DFT-PBEsol predicts that AlRu2Mn in I4/mmm (constrained to the MnFe2Al lattice) has a density of states within about 0.4 eV of the Fermi level of 0.316 states/eV per atom and a largest spin moment on one atom of 2.084 μB.

DFT-PBE gives bcc indium a volume of 28 Å³/atom. In experiments on In (I4/mmm), the volume is 25.49 Å³/atom (diffraction).

GFN1-xTB (tight binding) predicts that Mo4S6SeTe in Pm (pressurized to 2 GPa) (remark: doubtful: it relaxed to a cell whose proportions differ from the given one's by over 8%) has a theoretical smallest direct gap of 1.058 eV.

RPBE predicts that InAgBa6 in P-6m2 has a density of states within about 0.2 eV of the Fermi level of 1.302 states/eV per atom.

DFT-PBEsol predicts that Zn2HgCdS4 in P3m1 has a formation energy of -0.6 eV/atom.

DFT-HSE06 gives Ba2TiZrO6 in P4/mmm (on the lattice of Ba2HfZrO6) a theoretical smallest direct gap of 3.327 eV.

r2SCAN+rVV10 gives ZrHfS2Se2 in Pm (under uniaxial strain of +2.4% in the [010] direction) a volume of 24 Å³/atom.

DFT-r2SCAN predicts that delta-tungsten mononitride (under biaxial strain of -2.25% in the (0001) plane, other dimensions fixed) has a lowest optical phonon at the zone centre (negative if imaginary) of 506.8 cm⁻¹.

PET-MAD-S 1.6 (machine-learned potential) predicts that PbHgSe2 in P3m1 (remark: without LO-TO splitting) has a highest zone-center phonon of 167 cm-1.

DFT-PBEsol predicts that SnNb in P6_3mc has a theoretical band gap of 0.0 eV.

SevenNet-l3i5 (machine-learned potential) predicts that lutetium stannate in C2/m has a volume of 16 Å³/atom.

WC predicts that TlMnNi2 in Fm-3m (remark: without LO-TO splitting) has a highest zone-center phonon of 209 cm-1.

DFT-PBEsol predicts that BiCaEu in I4/mmm has a volume of 32 Å³/atom.

SevenNet-0 (machine-learned potential) predicts that Cu5Ir in C2/m has a bulk modulus of 165 GPa.

DFT-PBEsol gives AlIn5N6 in Cm (+2.25% [100] uniaxial strain, lateral dimensions fixed) a mean distance to the nearest neighbour of 2.079 Å, a shortest distance from N to its first shell of neighbours of 1.908 Å and a longest distance from N to its first shell of neighbours of 2.243 Å.

PET-OMAD-S (machine-learned potential) predicts that NbTa3C4 in C2/m (+3% (001) biaxial strain) has an energy relative to the unstrained cell of 31.87 meV/atom and a mean in-plane stress, positive in tension of 15.31 GPa.